Computed values

Zn3SeS2 in Cc by HSE06 -> computed Eg^dir 2.90 eV, computed SOC-corrected band gap 2.83 eV, calculated density 4.48 g/cm³, energy above the convex hull of competing phases 6 meV atom⁻¹
(111) orthorhombic ErBiO3 surface in Ibca by r²SCAN+rVV10 -> specific surface energy 0.77 J/m2
(10-17) rhombohedral Sc2SbTe surface in R-3m by r²SCAN -> specific surface energy 0.63 J/m2
(110) orthorhombic ZrVW surface in Imma by r²SCAN -> E_vac − EF 3.83 eV
defect chalcopyrite cadmium selenogallate by G0W0@r²SCAN (with r²SCAN's spin-orbit coupling added) -> computed spin-orbit-corrected G0W0 minimum direct gap 2.63 eV, computed minimum direct gap minus fundamental gap from G0W0 with spin-orbit coupling 0.00 eV
(1-10) triclinic Gd8MnAl7O24 surface in P-1 by r²SCAN -> specific surface energy 1.54 J/m2
orthorhombic Ba5Sb2O2 in Ima2 by r²SCAN -> mean atomic volume 35.2 Å³/atom
trigonal LiRu15B24 in P3m1 by r²SCAN -> G-modulus 176 GPa, modulus of elasticity 440 GPa
YZnGa in P63/mmc by r²SCAN -> calculated density 6.17 g/cm³, energy above the convex hull of competing phases 24 meV atom⁻¹, E_coh 3.46 eV/atom, density of states at the Fermi level 0.39 per eV per atom
tetragonal Zr2In3 in P4/m by r²SCAN+rVV10 -> total magnetic moment per atom 0.00 μB per atom
tetragonal BaCu2Sb2 in P4/nmm by r²SCAN -> total magnetic moment per atom 0.00 μB per atom
monoclinic Cs2SiS3 in C2/m by HSE06 -> computed Eg^dir 4.08 eV, computed SOC-corrected band gap 4.05 eV, calculated density 3.13 g/cm³, energy above the convex hull of competing phases -45 meV atom⁻¹
monoclinic Na3Cu2FeO6 in C2/m by r²SCAN+U -> G-modulus 79 GPa
tetragonal MnPt5Sb in P4/mmm by r²SCAN -> E_f -0.45 eV/atom
monoclinic potassium amidozincate in P2_1/c by r²SCAN -> total magnetic moment per atom 0.00 μB per atom
NbSiO4 in I41/a by r²SCAN -> largest atom-resolved magnetic moment 0.55 μB, magnetization 0.00 T, ferromagnetic stabilization energy relative to the lowest competing magnetic order -8 meV per magnetic atom
kesterite copper magnesium tin sulfide by r²SCAN -> mean atomic volume 20.6 Å³/atom
C49 titanium disilicide by r²SCAN -> E_f -0.54 eV/atom; vs experiment: TiSi2 (Fddd): formation enthalpy = -160 kJ/mol (mass spectrometry)
(100) epsilon-FeSi-type nickel monosilicide surface, without spin polarization by PBEsol -> E_vac − EF 4.75 eV; vs experiment: NiSi (Pnma): work function = 4.82 eV
Ca4Ga2N in I41/amd, neutral N vacancy, N-rich by r²SCAN -> defect formation energy 3.25 eV
rhombohedral MgB9N in R-3m, element: Mg by r²SCAN, harmonic -> softest optical mode frequency at the Γ point (r2SCAN, negative for an unstable mode) 136 cm⁻¹, largest vibrational wavenumber at the Brillouin-zone centre (r2SCAN, LO shift omitted) 1210 cm⁻¹, minimum r2SCAN phonon frequency at cell-doubling zone-boundary points (negative if imaginary) 116 cm⁻¹, most negative vibrational frequency with the r2SCAN meta-GGA (0 if all frequencies are real) 0 cm⁻¹, highest r2SCAN phonon frequency 1212 cm⁻¹, average phonon frequency ⟨ω⟩ calculated with r2SCAN 692 cm⁻¹
rhombohedral Y6OsO12 in R-3 by r²SCAN -> G-modulus 71 GPa, modulus of elasticity 184 GPa
tetragonal Ba3In2O5F2 in I4/mmm by r²SCAN+rVV10 -> mean atomic volume 16.5 Å³/atom
triclinic Ba7Sr8Sn(O2)16 in P1 by r²SCAN0 -> calculated density 5.10 g/cm³, energy above the convex hull of competing phases 132 meV atom⁻¹
cubic GaTa4Te4Se4 in F-43m by r²SCAN -> E_f -0.69 eV/atom
cubic TiCo in Pm-3m, without spin polarization by r²SCAN+rVV10 -> mean atomic volume 12.7 Å³/atom
Na2Ti2Sb2O in I4/mmm by r²SCAN+rVV10 -> mean atomic volume 20.2 Å³/atom; vs experiment: volume = 20.40 Å³/atom (diffraction)
Be35MoO36 in P3m1 by r²SCAN0 -> computed band gap 3.69 eV
tetragonal TmPdGa5 in P4/mmm by r²SCAN (remark: 4f levels left out) -> computed band gap 0.00 eV
tetragonal BaIr2B2 in I4/mmm by r²SCAN -> total magnetic moment per atom 0.00 μB per atom
(010) monoclinic CuGe2As3 surface in Cc by r²SCAN+rVV10 -> E_vac − EF 4.79 eV
orthorhombic lanthanum sulfoiodide in Pbca by r²SCAN -> computed Eg^dir 2.66 eV